Relaxed structures from a DFT study of interstitial Ta in GeSe2 (I-42d)

They can include metastable forms and reference structures, such as a clean host or a free molecule. Learned potentials proposed many of the starting structures, and made any amorphous part.

A periodic cell (Ge16Se32Ta, charge -1), relaxed in r2SCAN+rVV10 with forces of up to 0.11 eV/Å left:
49
Lattice="-11.5864 0 0 0 -11.5864 0 -5.7932 -5.7932 9.6418" pbc="T T T"
Ge -6.045 -0.139 0.062
Se -10.067 -10.156 1.028
Se -7.311 -7.381 1.089
Se -1.24 -7.175 1.11
Se -10.128 -4.223 1.115
Se -4.417 -4.168 1.069
Se -1.444 -1.435 1.163
Se -4.552 -10.449 1.363
Se -7.479 -1.434 1.382
Ge -11.43 -8.666 2.266
Ge -5.923 -8.794 2.393
Ge -11.71 -2.984 2.39
Ge -5.844 -2.833 2.452
Se -13.044 -10.045 3.336
Se -4.413 -7.261 3.405
Se -10.037 -7.104 3.353
Se -13.246 -4.319 3.492
Se -10.289 -13.132 3.635
Se -7.314 -4.355 3.583
Se -4.535 -13.078 3.816
Se -7.34 -10.069 3.782
Ge -2.86 -8.603 4.601
Ge -8.737 -8.447 4.81
Ge -8.776 -2.95 4.822
Ge -14.329 -14.285 5.078
Se -10.379 -9.834 5.716
Se -4.195 -10.166 5.783
Se -13.057 -7.143 5.808
Se -4.389 -4.389 5.882
Se -7.56 -12.929 6.047
Se -10.244 -4.448 5.957
Se -7.249 -7.161 6.088
Se -12.243 -12.229 6.699
Ge -14.598 -5.817 7.064
Ge -8.787 -5.803 7.234
Ge -14.304 -11.242 7.279
Ge -9.025 -11.943 7.697
Se -15.781 -12.861 8.225
Ta -10.953 -10.058 8.17
Se -13.035 -16.058 8.3
Se -7.297 -10.298 8.304
Se -15.959 -7.291 8.341
Se -7.306 -15.987 8.445
Se -13.322 -9.558 8.634
Se -10.118 -7.351 8.636
Se -9.674 -13.813 9.037
Ge -11.452 -12.325 9.265
Ge -17.259 -11.508 9.52
Ge -5.785 -5.843 9.573

A periodic cell (Ge32Se64Ta, charge -1), relaxed in r2SCAN+rVV10:
97
Lattice="0 -11.5864 -9.6418 -11.5864 0 -9.6418 11.5864 0 -9.6418" pbc="T T T"
Se -1.449 -10.08 -25.416
Se 1.347 -9.916 -23.143
Se -4.165 -10.187 -22.972
Se -1.417 -7.134 -23.014
Ge -2.676 -11.223 -21.457
Ta 0.772 -10.07 -20.672
Se 4.232 -10.313 -20.501
Se -7.181 -10.167 -20.537
Se -4.294 -7.243 -20.497
Se -1.38 -4.391 -20.532
Se 1.541 -7.283 -20.364
Se -1.594 -9.519 -20.196
Ge -5.716 -5.779 -19.282
Ge 5.785 -5.79 -19.261
Ge 0.009 -0.052 -19.29
Ge 5.786 -11.565 -19.197
Ge -0.014 -5.802 -19.22
Se 1.568 -9.905 -18.172
Se -10.126 -10.159 -18.134
Se 7.261 -10.074 -18.098
Se -7.17 -7.253 -18.135
Se 1.436 -4.306 -18.124
Se -1.447 -1.46 -18.084
Se -4.351 -10.178 -18.024
Se 4.35 -7.215 -18.028
Se -4.261 -4.394 -18.039
Se -1.436 -7.095 -17.869
Ge -5.788 -8.695 -16.861
Ge 5.806 -8.673 -16.864
Ge 0.075 -8.63 -16.868
Ge -0.069 -2.962 -16.836
Ge -5.605 -2.896 -16.748
Se -10.082 -7.122 -15.895
Se -1.394 -10.122 -15.723
Se -4.318 -7.281 -15.651
Se 7.243 -7.213 -15.676
Se -7.224 -4.339 -15.723
Se 4.343 -4.293 -15.665
Se 1.402 -1.482 -15.713
Se -7.281 -10.05 -15.624
Se 4.411 -10.114 -15.603
Se -1.508 -4.28 -15.592
Se 1.431 -7.221 -15.52
Se -4.257 -1.493 -15.499
Ge -2.855 -8.73 -14.456
Ge 8.747 -8.63 -14.525
Ge -8.7 -8.484 -14.515
Ge -8.656 -2.923 -14.489
Ge 2.858 -2.868 -14.471
Ge 2.934 -8.675 -14.425
Ge 8.633 -2.889 -14.416
Ge -2.663 -2.706 -14.023
Se -4.335 -4.436 -13.374
Se -4.334 -10.165 -13.271
Se 1.495 -10.154 -13.251
Se -7.185 -7.183 -13.254
Se -10.126 -4.365 -13.28
Se 1.458 -4.396 -13.328
Se -7.223 -1.483 -13.268
Se 4.092 -1.276 -13.254
Se -1.48 -7.288 -13.191
Se 4.363 -7.242 -13.192
Se 7.212 -4.318 -13.18
Se -0.638 -0.663 -12.465
Ge -8.672 -5.794 -12.084
Ge -2.982 -5.802 -12.084
Ge 8.704 -5.794 -12.077
Ge -8.659 -0.029 -12.063
Ge 2.92 -5.753 -12.044
Ge 8.665 -0.016 -12.023
Ge 2.601 -0.409 -11.589
Se -1.421 -10.188 -10.867
Se -1.498 -4.344 -10.894
Se 4.432 -4.345 -10.863
Se -10.105 -1.47 -10.862
Se -4.14 -1.301 -10.891
Se -4.363 -7.245 -10.795
Se 1.468 -7.194 -10.839
Se -7.321 -4.372 -10.779
Se 7.194 -1.422 -10.811
Se 1.974 -2.284 -10.261
Ge 0.208 -0.762 -10.004
Ge -0.094 -5.818 -9.692
Ge -5.735 -0.01 -9.679
Se -1.494 -7.344 -8.553
Se -4.356 -4.289 -8.483
Se -1.439 -1.512 -8.468
Se -7.201 -1.443 -8.494
Se 1.298 -4.548 -8.251
Se 4.496 -1.471 -8.282
Ge 0.043 -8.666 -7.319
Ge -5.793 -2.878 -7.235
Ge -0.08 -2.945 -7.18
Se 1.416 -1.51 -6.022
Se -4.384 -1.437 -5.986
Se -1.512 -4.349 -5.94
Se -1.486 -1.461 -3.591

A periodic cell (Ge16Se32Ta, charge +1), relaxed in r2SCAN+rVV10:
49
Lattice="-11.5864 0 0 0 -11.5864 0 -5.7932 -5.7932 9.6418" pbc="T T T"
Ge -0.159 -5.655 0.021
Ge -6.003 -6.062 0.215
Se -10.172 -10.079 1.036
Se -4.372 -10.234 1.052
Se -1.559 -7.278 1.099
Se -7.292 -1.53 1.225
Se -7.476 -7.506 1.334
Se -10.188 -4.373 1.298
Se -4.527 -4.53 1.419
Se -1.404 -1.382 1.36
Ge -5.841 -8.904 2.339
Ge -11.675 -8.717 2.264
Ge -11.566 -2.891 2.503
Ge -5.854 -2.842 2.561
Se -7.503 -10.268 3.368
Se -13.049 -10.192 3.52
Se -10.349 -7.224 3.539
Se -4.462 -7.402 3.558
Se -7.296 -4.355 3.643
Se -10.13 -13.06 3.744
Se -4.357 -12.981 3.683
Se -13.086 -4.295 3.663
Ge -8.824 -8.632 4.627
Ge -2.855 -8.712 4.723
Ge -8.722 -14.542 4.945
Ge -14.512 -14.446 4.906
Se -7.245 -7.329 5.824
Se -9.827 -10.414 5.924
Se -13.074 -7.21 5.933
Se -10.188 -4.521 6.003
Se -13.016 -13.053 6.13
Se -4.25 -10.097 6.053
Se -4.399 -4.32 6.062
Ge -7.321 -10.977 6.162
Se -7.34 -13.41 6.464
Ge -8.654 -5.932 7.126
Ge -14.567 -5.852 7.18
Ge -14.415 -11.53 7.279
Se -13.044 -16.066 8.37
Se -7.319 -16.091 8.448
Se -10.104 -7.477 8.381
Se -15.981 -7.325 8.391
Se -15.978 -12.857 8.455
Se -10.006 -12.532 8.501
Ta -9.85 -9.98 8.454
Se -12.915 -10.136 8.611
Se -7.425 -9.718 8.562
Ge -11.655 -5.946 9.591
Ge -5.79 -5.871 9.626

A periodic cell (Ge16Se32Ta, charge +4, net moment 1 μB), relaxed in HSE06 with forces of up to 0.12 eV/Å left:
49
Lattice="-11.5864 0 0 0 -11.5864 0 -5.7932 -5.7932 9.6418" pbc="T T T"
Se -1.04 -7.509 0.97
Se -4.757 -4.087 0.977
Se -9.99 -10.203 1.15
Se -7.384 -1.378 1.148
Se -1.329 -1.441 1.144
Se -4.459 -10.139 1.154
Se -7.416 -7.19 1.247
Se -9.969 -4.421 1.288
Ta -2.894 -5.783 1.448
Ge -5.876 -8.658 2.286
Ge -11.491 -2.909 2.287
Ge -11.361 -8.956 2.55
Ge -6.026 -2.629 2.559
Se -4.145 -7.17 3.275
Se -13.241 -4.398 3.253
Se -4.304 -12.983 3.531
Se -13.086 -10.207 3.501
Se -10.216 -13.089 3.663
Se -7.13 -10.065 3.675
Se -10.144 -7.351 3.729
Se -7.223 -4.25 3.737
Ge -14.297 -8.618 4.732
Ge -3.071 -2.978 4.75
Ge -8.756 -14.463 4.915
Ge -8.623 -8.715 4.926
Se -13.089 -13.143 5.795
Se -4.292 -10.03 5.785
Se -12.943 -7.124 5.909
Se -4.42 -4.462 5.929
Se -7.286 -13.038 6.136
Se -10.1 -10.146 6.137
Se -7.239 -7.267 6.129
Se -10.137 -4.337 6.112
Ge -14.486 -11.584 6.914
Ge -14.477 -5.807 7.152
Ge -8.69 -11.587 7.32
Ge -8.683 -5.787 7.291
Se -15.933 -12.981 8.14
Se -13.033 -10.189 8.132
Se -15.903 -7.259 8.336
Se -13.079 -15.937 8.355
Se -7.185 -15.946 8.436
Se -10.165 -7.217 8.447
Se -9.923 -12.904 8.97
Se -7.439 -10.268 8.96
Ge -17.093 -11.561 9.574
Ge -11.872 -11.619 9.556
Ge -17.281 -5.797 9.565
Ge -11.668 -5.788 9.576

A periodic cell (Ge16Se32Ta, charge +3, net moment 2 μB), relaxed in HSE06:
49
Lattice="-11.5864 0 0 0 -11.5864 0 -5.7932 -5.7932 9.6418" pbc="T T T"
Ge -5.972 -11.353 0.159
Ge -11.342 -6.017 0.188
Se -4.243 -4.199 0.915
Se -1.587 -1.534 1.006
Se -10.114 -4.266 1.124
Se -7.251 -1.46 1.153
Se -10.231 -10.213 1.334
Se -7.148 -7.178 1.261
Se -4.402 -10.138 1.389
Se -1.355 -7.237 1.38
Ge -11.685 -2.981 2.324
Ge -5.699 -2.779 2.317
Ge -5.796 -8.622 2.547
Ge -11.581 -8.739 2.596
Se -10.204 -13.073 3.428
Se -7.136 -4.339 3.365
Se -4.27 -13.011 3.574
Se -13.102 -4.392 3.555
Se -7.245 -10.084 3.744
Se -13.026 -10.128 3.803
Se -10.137 -7.264 3.789
Se -4.377 -7.228 3.779
Ge -8.654 -2.919 4.508
Ge -2.887 -2.914 4.796
Ge -14.523 -8.692 4.953
Ge -8.676 -8.677 4.957
Se -7.262 -13.057 5.733
Se -10.051 -4.344 5.758
Se -13.033 -13.055 5.974
Se -4.348 -4.309 6.003
Se -4.352 -10.206 6.099
Se -13.103 -7.231 6.135
Se -9.967 -9.933 6.599
Se -7.352 -7.434 6.593
Ge -8.696 -11.904 7.165
Ge -14.476 -11.678 7.229
Ge -8.677 -5.517 7.232
Ge -14.51 -5.702 7.262
Se -10.448 -6.835 8.198
Se -7.008 -10.59 8.294
Se -13.02 -10.241 8.418
Se -13.132 -15.782 8.48
Se -7.28 -15.755 8.522
Se -15.816 -13.188 8.489
Se -10.108 -13.23 8.472
Se -15.953 -7.124 8.479
Ta -8.64 -8.698 8.675
Ge -11.532 -11.667 9.542
Ge -5.856 -17.3 9.621

A periodic cell (Ge16Se32Ta, charge +2, net moment 1 μB), relaxed in HSE06:
49
Lattice="-11.5864 0 0 0 -11.5864 0 -5.7932 -5.7932 9.6418" pbc="T T T"
Ge -11.45 -11.446 0.494
Se -1.59 -2.317 0.946
Se -4.595 -9.988 1.084
Se -9.873 -9.833 1.147
Se -4.365 -4.373 1.148
Se -7.276 -7.269 1.198
Se -1.353 -7.246 1.196
Se -10.027 -4.538 1.199
Se -7.326 -1.468 1.198
Ta -2.462 -11.637 1.251
Ge -5.732 -2.83 2.293
Ge -11.438 -8.622 2.385
Ge -11.518 -3.202 2.429
Ge -5.888 -8.559 2.57
Se -4.122 -12.954 3.396
Se -12.976 -10.286 3.351
Se -10.209 -13.162 3.525
Se -4.214 -7.263 3.564
Se -7.107 -4.265 3.561
Se -12.998 -4.522 3.731
Se -7.221 -10.051 3.791
Se -10.257 -7.231 3.86
Ge -2.908 -8.832 4.739
Ge -8.686 -2.943 4.738
Ge -14.377 -2.923 4.761
Ge -8.714 -8.64 4.962
Se -12.983 -13.023 5.942
Se -4.339 -10.235 5.941
Se -4.364 -4.304 5.92
Se -7.299 -13.117 5.977
Se -10.128 -4.377 5.976
Se -10.121 -10.118 6.132
Se -13.172 -7.368 6.056
Se -7.233 -7.222 6.163
Ge -8.685 -11.653 7.211
Ge -14.456 -11.642 7.168
Ge -14.657 -5.854 7.189
Ge -8.652 -5.689 7.248
Se -13.026 -16.038 8.196
Se -7.035 -10.312 8.223
Se -15.843 -13.131 8.344
Se -13.038 -10.214 8.397
Se -10.098 -13.045 8.484
Se -16.096 -7.104 8.616
Se -7.42 -15.98 8.844
Se -9.834 -7.032 8.892
Ge -17.263 -11.704 9.566
Ge -11.611 -11.624 9.629
Ge -11.775 -5.796 9.629

A periodic cell (Ge16Se32Ta, charge +1), relaxed in HSE06:
49
Lattice="-11.5864 0 0 0 -11.5864 0 -5.7932 -5.7932 9.6418" pbc="T T T"
Ge -0.071 -0.071 0.051
Se -4.119 -4.392 1.143
Se -7.07 -1.469 1.135
Se -10.355 -10.077 1.226
Se -4.281 -10.093 1.159
Se -7.063 -7.158 1.203
Ta -1.609 -4.634 1.224
Se -10.661 -4.485 1.277
Se -1.853 -7.073 1.354
Se -1.437 -1.577 1.385
Ge -5.72 -8.69 2.392
Ge -11.737 -8.526 2.442
Ge -5.614 -2.847 2.361
Ge -11.309 -2.692 2.619
Se -7.306 -10.085 3.445
Se -10.112 -7.142 3.497
Se -7.128 -4.302 3.471
Se -4.253 -13.002 3.631
Se -9.874 -12.81 3.741
Se -13.009 -10.066 3.718
Se -4.416 -7.302 3.775
Se -12.85 -4.142 3.81
Ge -8.468 -14.422 4.744
Ge -8.672 -8.6 4.671
Ge -14.5 -8.711 4.926
Ge -14.531 -14.433 4.967
Se -7.13 -12.756 5.773
Se -10.152 -9.93 5.943
Se -7.206 -7.222 5.919
Se -9.96 -4.216 5.956
Se -13.044 -12.986 6.058
Se -13.102 -7.198 6.085
Se -4.375 -4.343 6.093
Se -4.312 -10.152 6.169
Ge -8.738 -11.439 7.03
Ge -8.671 -5.827 7.119
Ge -14.513 -5.765 7.326
Ge -14.428 -11.562 7.364
Se -10.017 -13.007 8.246
Se -6.976 -10.46 8.336
Se -10.173 -7.182 8.329
Se -12.841 -10.108 8.392
Se -7.285 -16.044 8.455
Se -13.064 -15.882 8.483
Se -15.915 -7.239 8.548
Ge -6.419 -12.95 8.591
Se -15.567 -12.912 8.889
Ge -11.436 -11.62 9.527
Ge -11.53 -17.299 9.586

A periodic cell (Ge16Se32Ta, net moment 1 μB), relaxed in HSE06:
49
Lattice="-11.5864 0 0 0 -11.5864 0 -5.7932 -5.7932 9.6418" pbc="T T T"
Ge -5.925 -11.545 0.131
Ge -11.556 -11.489 0.484
Se -4.269 -4.456 0.945
Se -1.883 -2.026 0.929
Se -9.889 -9.683 1.04
Se -1.275 -7.05 1.159
Se -7.275 -1.585 1.153
Se -4.498 -10.17 1.396
Se -7.378 -7.207 1.358
Se -10.032 -4.362 1.377
Ge -11.375 -8.501 2.349
Ge -11.772 -3.083 2.32
Ge -5.715 -2.916 2.321
Ge -5.923 -8.657 2.534
Se -12.871 -10.011 3.401
Se -10.329 -13.068 3.451
Se -4.341 -13.103 3.597
Se -4.357 -7.245 3.594
Se -7.2 -4.205 3.647
Se -13.08 -4.486 3.717
Se -10.134 -7.095 3.819
Se -7.295 -10.063 3.864
Ge -14.375 -8.677 4.666
Ge -8.733 -14.295 4.777
Ge -2.912 -2.974 4.827
Ge -8.815 -8.642 4.993
Se -4.178 -10.277 5.678
Se -12.989 -13.088 5.886
Se -10.018 -4.347 5.939
Se -13.09 -7.269 6.032
Se -7.463 -12.768 6.099
Se -4.359 -4.326 6.102
Se -10.217 -9.907 6.437
Se -7.413 -7.514 6.6
Ge -14.407 -11.629 7.074
Ge -14.559 -5.841 7.286
Ge -8.59 -5.533 7.393
Ge -8.91 -11.671 7.683
Se -6.356 -10.051 8.037
Se -10.514 -13.294 8.328
Se -10.256 -7.017 8.323
Se -12.996 -15.968 8.364
Se -15.734 -13.074 8.367
Se -13.089 -10.211 8.424
Se -7.135 -15.814 8.577
Ta -8.611 -9.165 8.593
Se -15.954 -7.108 8.629
Ge -11.734 -11.758 9.602
Ge -17.076 -11.579 9.612

A periodic cell (Ge16Se32Ta, charge -1), relaxed in HSE06:
49
Lattice="-11.5864 0 0 0 -11.5864 0 -5.7932 -5.7932 9.6418" pbc="T T T"
Ge -5.696 -5.915 0.028
Ge -6.012 -11.63 0.304
Ge -11.552 -11.497 0.427
Se -3.777 -4.511 0.788
Se -1.833 -1.989 0.847
Se -9.863 -9.68 1.005
Se -1.257 -7.042 1.111
Se -7.248 -7.17 1.331
Se -10.045 -4.34 1.335
Se -4.494 -10.172 1.379
Se -7.448 -1.365 1.52
Ge -11.338 -8.478 2.297
Ge -5.94 -3.192 2.281
Ge -11.808 -3.084 2.285
Ge -5.859 -8.636 2.535
Se -12.812 -9.971 3.392
Se -10.4 -13.109 3.462
Se -4.581 -13.22 3.64
Se -4.29 -7.212 3.585
Se -10.117 -7.016 3.719
Se -13.107 -4.449 3.711
Se -7.477 -4.332 3.84
Se -7.259 -9.99 3.891
Ge -14.298 -8.626 4.663
Ge -8.917 -14.424 4.85
Ge -3.01 -2.924 4.773
Ge -8.794 -8.524 4.925
Se -4.06 -10.248 5.679
Se -13.01 -13.133 5.882
Se -7.537 -12.833 5.968
Se -13.037 -7.231 6.053
Se -4.333 -4.364 6.109
Se -10.269 -4.331 6.147
Se -10.169 -9.828 6.362
Se -7.456 -7.377 6.556
Ge -14.286 -11.58 7.1
Ge -14.54 -5.843 7.318
Ge -8.909 -11.728 7.542
Ge -8.73 -5.51 7.467
Se -6.285 -10.081 7.944
Se -10.515 -13.285 8.22
Se -15.682 -13.028 8.331
Se -12.989 -16.025 8.466
Se -12.972 -10.209 8.51
Ta -8.538 -9.276 8.473
Se -10.285 -7.066 8.456
Se -7.206 -15.812 8.603
Se -15.979 -7.141 8.583
Ge -17.042 -11.581 9.58

A periodic cell (Ge16Se32Ta, charge -2, net moment 1 μB), relaxed in HSE06:
49
Lattice="-11.5864 0 0 0 -11.5864 0 -5.7932 -5.7932 9.6418" pbc="T T T"
Ge -6.003 -0.171 0
Se -4.45 -4.191 0.913
Se -7.266 -7.388 1.043
Se -10.127 -10.169 1.062
Se -1.201 -7.158 1.112
Se -10.131 -4.223 1.227
Se -1.459 -1.443 1.239
Se -4.52 -10.442 1.266
Se -7.393 -1.448 1.372
Ge -5.879 -8.801 2.32
Ge -11.454 -8.655 2.296
Ge -5.796 -2.901 2.403
Ge -11.736 -3.01 2.461
Se -13.088 -10.026 3.32
Se -9.994 -7.119 3.325
Se -4.412 -7.274 3.369
Se -10.278 -13.152 3.65
Se -13.269 -4.308 3.59
Se -7.282 -4.32 3.633
Se -7.284 -10.069 3.712
Se -4.502 -13.139 3.78
Ge -2.923 -8.634 4.606
Ge -8.703 -8.483 4.754
Ge -8.721 -14.467 4.859
Ge -14.409 -14.318 5.176
Se -10.348 -9.906 5.565
Se -4.26 -10.177 5.761
Se -13.126 -7.223 5.865
Se -4.433 -4.503 5.866
Se -10.177 -4.418 5.968
Se -7.561 -12.842 6.083
Se -7.26 -7.202 6.087
Se -12.322 -12.066 6.565
Ge -14.632 -5.861 7.108
Ge -8.782 -5.834 7.226
Ge -14.336 -11.156 7.317
Ge -8.987 -11.747 7.747
Ta -11.112 -10.06 7.975
Se -15.73 -12.867 8.236
Se -13.068 -16.094 8.303
Se -7.156 -10.274 8.384
Se -15.964 -7.308 8.432
Se -7.339 -16.035 8.479
Se -10.15 -7.381 8.539
Se -13.433 -9.582 8.803
Se -9.614 -13.662 9.051
Ge -11.419 -12.23 9.284
Ge -17.168 -11.525 9.549
Ge -5.821 -5.868 9.619

A periodic cell (Ge16Se32Ta, charge -3), relaxed in HSE06:
49
Lattice="-11.5864 0 0 0 -11.5864 0 -5.7932 -5.7932 9.6418" pbc="T T T"
Ge -0.058 -0.105 0.028
Se -4.5 -4.281 0.973
Se -10.17 -10.185 1.12
Se -7.234 -7.311 1.092
Se -1.173 -7.15 1.096
Se -4.543 -10.362 1.245
Se -10.103 -4.194 1.22
Se -7.351 -1.354 1.231
Se -1.456 -1.448 1.356
Ge -5.837 -8.786 2.324
Ge -11.482 -8.654 2.333
Ge -5.878 -2.8 2.324
Ge -11.723 -3.046 2.514
Se -9.976 -7.143 3.316
Se -13.17 -9.939 3.37
Se -4.465 -7.204 3.46
Se -7.303 -10.128 3.599
Se -13.262 -4.344 3.629
Se -7.264 -4.289 3.617
Se -4.465 -13.122 3.674
Se -10.276 -13.23 3.759
Ge -8.651 -8.548 4.693
Ge -2.94 -8.519 4.691
Ge -8.731 -2.984 4.946
Ge -14.474 -14.322 5.173
Se -10.385 -9.907 5.484
Se -4.253 -10.121 5.813
Se -4.527 -4.494 5.787
Se -7.149 -7.213 5.887
Se -13.145 -7.117 5.977
Se -7.545 -12.895 6.098
Se -10.16 -4.567 6.074
Se -12.311 -12.024 6.457
Ge -8.783 -6.156 7.199
Ge -14.691 -5.695 7.163
Ge -14.285 -11.138 7.292
Ge -8.949 -11.754 7.746
Ta -11.06 -10.031 7.897
Se -15.67 -12.837 8.233
Se -13.406 -15.813 8.432
Se -7.153 -10.272 8.437
Se -15.989 -7.26 8.42
Se -7.481 -16.232 8.498
Se -9.84 -7.913 8.543
Se -13.393 -9.559 8.774
Se -9.605 -13.608 9.093
Ge -11.717 -5.847 9.293
Ge -11.378 -12.123 9.371
Ge -17.123 -11.518 9.552

A periodic cell (Ge16Se32Ta, charge -4, net moment 1 μB), relaxed in HSE06:
49
Lattice="-11.5864 0 0 0 -11.5864 0 -5.7932 -5.7932 9.6418" pbc="T T T"
Ge -5.672 -11.565 0.031
Ge -6.004 -5.734 0.081
Ge -11.612 -5.903 0.279
Se -1.392 -1.694 0.633
Se -10.065 -10.196 0.862
Se -7.171 -1.369 1.218
Se -7.361 -7.269 1.27
Se -4.541 -4.372 1.288
Se -4.367 -10.055 1.352
Se -1.357 -7.592 1.379
Se -10.271 -4.384 1.477
Ge -11.525 -9.226 2.43
Ge -5.835 -8.589 2.541
Ge -11.944 -2.932 2.454
Ge -5.84 -2.838 2.502
Se -1.94 -4.63 2.979
Se -9.648 -12.507 3.282
Se -12.91 -11.051 3.356
Se -7.273 -10.243 3.49
Se -4.36 -13.06 3.672
Se -10.255 -7.685 3.749
Se -7.346 -4.201 3.732
Se -4.63 -7.08 3.83
Ge -2.707 -8.545 4.421
Ge -14.089 -2.868 4.454
Ta -11.861 -12.902 4.576
Ge -8.743 -14.111 4.698
Ge -8.691 -9.01 4.92
Se -10.725 -3.393 5.584
Se -4.211 -9.974 5.879
Se -12.962 -7.074 5.901
Se -3.981 -4.017 6.023
Se -10.174 -10.414 6.209
Se -7.259 -13.105 6.266
Se -7.346 -7.735 6.291
Ge -8.842 -5.812 6.776
Se -12.973 -12.883 6.855
Ge -14.316 -5.665 7.133
Ge -14.561 -11.241 7.349
Ge -8.699 -11.737 7.495
Se -7.141 -16.124 8.071
Se -15.771 -7.193 8.194
Se -12.915 -15.902 8.527
Se -15.902 -12.847 8.508
Se -10.059 -7.166 8.488
Se -7.303 -10.283 8.706
Se -13.162 -9.896 8.704
Se -10.135 -13.024 8.847
Ge -5.759 -5.886 9.363

A periodic cell (Ge16Se32Ta, charge -5), relaxed in HSE06:
49
Lattice="-11.5864 0 0 0 -11.5864 0 -5.7932 -5.7932 9.6418" pbc="T T T"
Ge -5.663 -0.016 0.024
Ge -11.643 -5.882 0.212
Se -1.341 -1.7 0.612
Se -10.073 -10.117 1.098
Se -7.329 -7.287 1.153
Se -4.34 -10.053 1.28
Se -1.301 -7.541 1.284
Se -4.606 -4.335 1.253
Se -7.21 -1.324 1.266
Se -10.293 -4.383 1.432
Ge -12.01 -3.017 2.44
Ge -5.817 -8.596 2.455
Ge -5.937 -2.872 2.519
Ge -11.522 -8.975 2.807
Se -1.995 -4.748 2.923
Se -9.773 -12.559 3.37
Se -13.147 -11.399 3.474
Se -7.263 -10.133 3.543
Se -4.371 -13.185 3.673
Se -9.885 -7.227 3.67
Se -4.579 -7.123 3.739
Se -7.44 -4.255 3.728
Ge -2.708 -8.671 4.362
Ge -14.161 -3.063 4.454
Ta -11.997 -13.06 4.6
Ge -8.856 -14.198 4.734
Ge -8.578 -8.696 4.91
Se -10.772 -3.572 5.635
Se -4.249 -10.029 5.864
Se -12.978 -7.189 5.857
Se -4.035 -4.182 6.033
Se -10.098 -10.15 6.125
Se -7.321 -13.131 6.213
Se -7.158 -7.6 6.373
Ge -8.682 -5.728 6.839
Se -13.007 -12.976 6.893
Ge -14.31 -5.786 7.141
Ge -14.585 -11.295 7.312
Ge -8.678 -11.584 7.353
Se -7.09 -16.05 8.248
Se -15.77 -7.187 8.324
Se -10.044 -7.155 8.447
Se -12.923 -15.977 8.496
Se -15.918 -12.863 8.488
Se -7.225 -10.207 8.581
Se -13.176 -9.911 8.625
Se -10.083 -12.908 8.708
Ge -11.785 -11.516 9.64
Ge -17.262 -5.781 9.555

A periodic cell (Ge16Se32Ta, charge +3), relaxed in HSE06 with forces of up to 0.24 eV/Å left:
49
Lattice="-11.5864 0 0 0 -11.5864 0 -5.7932 -5.7932 9.6418" pbc="T T T"
Ge -5.753 -11.529 0.015
Ge -11.631 -0.081 0.133
Se -4.224 -4.286 1.122
Se -4.32 -10.085 1.205
Se -10.301 -10.033 1.21
Se -7.124 -7.112 1.183
Ta -1.131 -4.469 1.23
Se -7.143 -1.485 1.169
Se -1.605 -6.95 1.338
Se -10.466 -4.463 1.273
Se -1.515 -1.639 1.448
Ge -5.753 -8.629 2.376
Ge -11.629 -8.491 2.439
Ge -5.721 -2.891 2.382
Se -9.783 -13.008 3.385
Se -7.277 -10.03 3.506
Ge -12.021 -13.587 3.596
Se -13.069 -9.951 3.574
Se -10.116 -7.092 3.564
Se -7.114 -4.351 3.61
Se -4.326 -13.107 3.684
Se -4.416 -7.18 3.669
Se -12.842 -4.264 3.859
Ge -8.667 -8.573 4.72
Ge -2.947 -8.587 4.83
Ge -8.536 -2.898 4.804
Ge -3.126 -3.077 4.946
Se -13.056 -13.164 5.893
Se -7.233 -12.77 5.876
Se -10.179 -9.928 5.933
Se -4.298 -10.155 5.968
Se -7.234 -7.208 6.005
Se -13.112 -7.218 6.106
Se -10.016 -4.218 6.056
Se -4.473 -4.515 6.163
Ge -8.824 -11.416 7.09
Ge -14.359 -11.409 7.199
Ge -8.688 -5.812 7.218
Ge -14.529 -5.848 7.404
Se -10.064 -12.99 8.311
Se -6.958 -10.385 8.291
Se -12.813 -10.052 8.33
Se -15.423 -13.084 8.39
Se -10.18 -7.19 8.392
Se -13.102 -15.939 8.536
Ge -6.291 -12.845 8.515
Se -7.298 -16.05 8.586
Se -15.938 -7.308 8.645
Ge -11.468 -11.572 9.566

A periodic cell (Ge16Se32Ta, charge +1, net moment 2 μB), relaxed in HSE06:
49
Lattice="-11.5864 0 0 0 -11.5864 0 -5.7932 -5.7932 9.6418" pbc="T T T"
Ge -5.948 -11.408 0.121
Ge -11.428 -5.998 0.095
Ge -11.618 -11.465 0.221
Se -4.157 -4.274 0.966
Se -1.818 -1.691 1.001
Se -10.192 -4.29 1.109
Se -7.217 -1.509 1.146
Se -10.021 -9.899 1.217
Se -7.231 -7.297 1.217
Se -4.42 -10.164 1.392
Se -1.34 -7.228 1.398
Ge -11.785 -2.993 2.281
Ge -5.67 -2.869 2.295
Ge -5.831 -8.654 2.544
Ge -11.456 -8.664 2.576
Se -10.252 -13.067 3.329
Se -7.203 -4.365 3.339
Se -4.338 -13.06 3.639
Se -13.094 -4.417 3.631
Se -12.94 -10.113 3.707
Se -4.351 -7.238 3.701
Se -7.24 -10.076 3.819
Se -10.119 -7.192 3.887
Ge -8.706 -2.9 4.458
Ge -2.903 -2.936 4.827
Ge -14.458 -8.694 4.864
Ge -8.67 -8.647 5.038
Se -7.317 -13.025 5.669
Se -10.045 -4.293 5.798
Se -13.035 -13.058 5.974
Se -4.297 -10.178 6.027
Se -4.347 -4.337 6.042
Se -13.076 -7.228 6.075
Se -10.002 -9.946 6.609
Se -7.361 -7.435 6.681
Ge -8.707 -11.897 7.193
Ge -14.463 -11.65 7.219
Ge -14.521 -5.767 7.285
Ge -8.634 -5.458 7.28
Se -6.966 -10.548 8.168
Se -10.405 -6.848 8.188
Se -15.81 -13.166 8.449
Se -13.029 -10.233 8.444
Se -13.122 -15.821 8.456
Se -7.183 -15.72 8.5
Se -10.145 -13.226 8.471
Se -15.941 -7.096 8.57
Ta -8.693 -8.709 8.734
Ge -11.556 -11.673 9.621
